Calculated properties

formula; space group; system; theory; remark; result; experiment
orthorhombic TiZrSi2(100) slab; #31; film thickness 7.4 Å; GGA-PBE; doubtful: it includes the strain energy of another functional's geometry; surface energy 1.9 J/m2; -
trigonal Cd2SeTe; #156; -; bond-order (force field); -; volume 31 Å³/atom; -
B2 TiRu; Pm-3m; (110) surface, 12.9 Å film; LDA; doubtful: it includes the strain energy of another functional's geometry; surface energy 3.0 J/m2; -
PdNiSi2; Pmn21; (100) surface, 5.1 Å film; GGA-PBEsol; -; "mean distance to the nearest neighbour 2.277 Å; distance between the film's outermost nuclei 3.401 Å; shortest distance between two atoms 2.221 Å"; -
metallic silver; -; -; LDA (VWN); -; "density of states within about 0.2 eV of the Fermi level 0.263 states/eV per atom; mean Fermi velocity 14.17 10⁵ m/s"; -
HfTiS2Se2; -; P substituting for S in a sheet, 1 in 12; r²SCAN; -; "lattice constant a 3.596 Å; lattice constant b 6.231 Å; height between the outermost atoms 3.150 Å; mean distance from the doped site to its 3 nearest neighbours 2.490 Å; change in area per atom -0.644 %"; -
4H-carborundum; #186; P_Si (site 2 of 2), substituted fraction x = 1/16; GGA-PBE; -; substitution energy 2.0 eV; -
moganite (silicon(IV) oxide); -; (001) face, film thickness 10.3 Å; r²SCAN; -; "mean distance to the nearest neighbour 1.577 Å; distance between the film's outermost nuclei 9.046 Å; shortest distance between two atoms 1.528 Å"; -
InGaAlAs3; P3m1; (11-20) surface, 10.4 Å film; HSE06; -; ionization energy 5.5 eV; -
monoclinic Ta2HfC3; #12; P_C (site 1 of 2), substituted fraction x = 1/15; AM05; doubtful: it includes the strain energy of another functional's geometry; substitution energy 1.7 eV; -
Ga3AlP3Sb; Pmm2; -; PBE+D3; -; calculated band gap 0.5 eV; -
InGa2AlSb4; Pmm2; neutral Al vacancy, 32-atom cell; GGA-PBEsol; -; "mean outward shift of the defect site's first shell of neighbours -0.370 Å; largest shift of a host atom 0.417 Å"; -
hexagonal PdTiGe; #189; -; AM05; doubtful: it includes the strain energy of another functional's geometry; formation energy -0.8 eV/atom; -
rhombohedral NbVC2(10-10) slab; #166; film thickness 4.4 Å; GGA-PBE; -; density of states within about 0.2 eV of the Fermi level 0.526 states/eV per atom; -
orthorhombic indium monochloride(001) slab; #63; film thickness 6.7 Å; GGA-PBE; -; ionization energy 5.2 eV; -
GaAlPSb; R3m; neutral Ga vacancy, under -2.25% of biaxial strain in the (0001) plane (on the ordered crystal's own axes), 28-atom cell, from the pure elements; AM05; doubtful: it includes the strain energy of another functional's geometry; formation energy 2.1 eV; -
palladium; -; -; EAM (force field); -; volume 15 Å³/atom; volume 14.75 Å³/atom (diffraction)
Pb2SSe; R-3m; (11-20) surface, 8.6 Å film; PET-OMat-S (machine-learned potential); -; surface energy 0.2 J/m2; -
zinc orthosilicate-II; -; Si_i[0], 28 atoms per supercell, pure elements as reference; r2SCAN+rVV10; -; formation energy 4.5 eV; -
CuPt-type GaInP2; -; V_P[0] (next to 1 Ga and 3 In), 28 atoms per supercell, pure elements as reference; GGA-PBEsol; -; formation energy 2.2 eV; -
rhombohedral Zr3HfCN3; #160; -; r2SCAN+rVV10; -; density of states within about 0.4 eV of the Fermi level 0.259 states/eV per atom; -
rhombohedral Al4P3As; #160; -; HSE06+D3(BJ); -; calculated smallest direct gap 3.042 eV; -
rubidium fluoride; -; (001) slab, around 11 Å in thickness; HSE06; -; electron affinity 0.8 eV; -
AuCu3-type Pb3La; -; -; GGA-PBE; -; "Poisson's ratio (Hill average) 0.309; longitudinal speed of sound in a polycrystal 2.707 km/s; transverse speed of sound in a polycrystal 1.423 km/s; elastic Debye temperature 151.2 K"; -